Simulation summary

## YPd$_{2}$Sn$_{2}$ (space group P4/nmm, no. 129)
r²SCAN+SOC results
remark: doubtful: it includes the strain energy of another functional's geometry
ΔH$_{f}$: -0.74 eV per atom

## Cs$_{2}$PbBr$_{4}$ (space group C2/m, no. 12)
PET-OMAD-S (machine-learned potential) results
ΔH$_{f}$: -1.55 eV per atom

## BaSrSnO$_{4}$ (space group Cmc2$_{1}$, no. 36)
r²SCAN results
ΔH$_{f}$: -2.65 eV per atom

## SrMg3Hf2Zr2Sb8 (space group C2/m)
PET-OMat-S (machine-learned potential) results
ΔH$_{f}$: -0.43 eV per atom

## Ca$_{2}$ZnN$_{2}$ (space group I4/mmm, no. 139)
r²SCAN results
ΔH$_{f}$: -0.89 eV per atom
expt.: formation enthalpy -379 kJ/mol (298 K, calorimetry)

## HfTiGe (space group P$\bar{6}$2m, no. 189)
MACE-MPA-0 (machine-learned potential) results
ΔH$_{f}$: -0.69 eV per atom

## MgZr$_{2}$N (space group R3m, no. 160)
PET-MAD-S 1.6 (machine-learned potential) results
ΔH$_{f}$: -0.99 eV per atom

## Hf$_{6}$InGaN (space group P3m1, no. 156)
r²SCAN+D3(BJ) results
ΔH$_{f}$: -0.62 eV per atom

## HfTiCu (space group P4/nmm)
GGA-PBEsol results
ΔH$_{f}$: -0.14 eV per atom

## Hf$_{4}$Zr$_{3}$C$_{2}$N$_{5}$ (space group I4mm, no. 107)
r²SCAN+D3(BJ)-ATM results
remark: doubtful: it includes the strain energy of another functional's geometry
ΔH$_{f}$: -1.78 eV per atom

## TiRu$_{4}$Ge$_{3}$ (space group I4/mmm, no. 139)
r²SCAN results
ΔH$_{f}$: -0.47 eV per atom

## RuPt$_{2}$Al$_{4}$ (space group R$\bar{3}$m, no. 166)
r²SCAN results
ΔH$_{f}$: -1.03 eV per atom